Simulation summary

ordered Ga0.4Al0.6 (R-3m, No. 166) was studied in HSE06, where its calculated VBM–CBM gap equals 0.00 eV.
Within LDA, GaTaO4 (C2/m, No. 12) is found to have a calculated VBM–CBM gap of 3.69 eV. Experiment gives GaTaO4 (P2/c) a band gap of 4.61 eV (powder, diffuse reflectance).
The (11-20) surface plane of Nb3MoAl2C2 (P3m1, No. 156) (6.1 Å thick film) was studied in r²SCAN, where its calculated VBM–CBM gap equals 0.00 eV.
The (101) surface plane of scheelite-type SrWO4 (9.8 Å thick film) was studied in vdW-DF-C09, where its calculated VBM–CBM gap equals 4.68 eV.
Ru4Rh5 (I4/mmm, No. 139) was studied in optB88-vdW, where its calculated VBM–CBM gap equals 0.00 eV.
The (110) surface of Ti2Nb3N5 (I4/mmm) (4.3 Å film) was studied in HSE06, where its calculated VBM–CBM gap equals 0.00 eV.
The (110) surface plane of Ti3Co2 (P4/mmm, No. 123) (8.3 Å thick film) was studied in PBEsol, where its calculated VBM–CBM gap equals 0.00 eV.
A (110) thin film of MoP (~8 Å thick, outermost P replaced by N) was studied in r²SCAN, where its calculated VBM–CBM gap equals 0.00 eV.
Within HSE06, Sc5Ga2N7 (C2/m, No. 12) is found to have a calculated VBM–CBM gap of 1.76 eV.
Within HISS, the (0001) surface plane of Co (P6/mmm, No. 191) (3.2 Å thick film) is found to have a calculated VBM–CBM gap of 0.00 eV. Experiment gives bulk Co (phase not stated) a band gap of 0 eV (a metal, no gap).
Within HSE06, the (010) surface plane of ZrSb (Cmcm, No. 63) (15.6 Å thick film) is found to have a calculated VBM–CBM gap of 0.00 eV.
The (001) surface plane of TlFeBr3 (Pnma, No. 62) (7.5 Å thick film) was studied in optPBE-vdW, where its calculated VBM–CBM gap equals 0.27 eV.